DFT results

Crystal & Space group & Theory & V/N [A^3/atom] & experimental value \\
\hline
alpha-gallium arsenate & - & DFT (r2SCAN) & 13.8 & volume 13.61 Å³/atom (173 K, diffraction) \\
KOs2O6 & Fd-3m & DFT (r2SCAN) & 14.3 & volume 14.25 Å³/atom (diffraction) \\
half-Heusler yttrium palladium bismuthide & - & DFT (r2SCAN) & 24.9 & - \\
Mn2Fe3Al3 & No. 71 & DFT (r2SCAN) & 13.1 & - \\
Be2Si2AsP3 & C2 & DFT (r2SCAN) & 17.2 & - \\
CaLa2Bi2 & No. 62 & DFT (r2SCAN) & 36.5 & - \\
Ca3TeO6 (calcium orthotellurate) & No. 14 & DFT (r2SCAN) & 13.0 & - \\
cotunnite-type calcium fluoride & - & r2SCAN+rVV10 & 12.1 & CaF2 (Fm-3m): volume 13.58 Å³/atom (diffraction) \\
Zn2SnSiN4 & No. 31 & DFT (r2SCAN) & 11.7 & - \\
LaInO & No. 129 & DFT (r2SCAN) & 23.9 & - \\
zinc-blende AlAs & F-43m & r2SCAN+rVV10 & 22.7 & volume 22.67 Å³/atom (diffraction) \\
Sc6Pd7Al16 & Fm-3m & DFT (r2SCAN) & 16.5 & - \\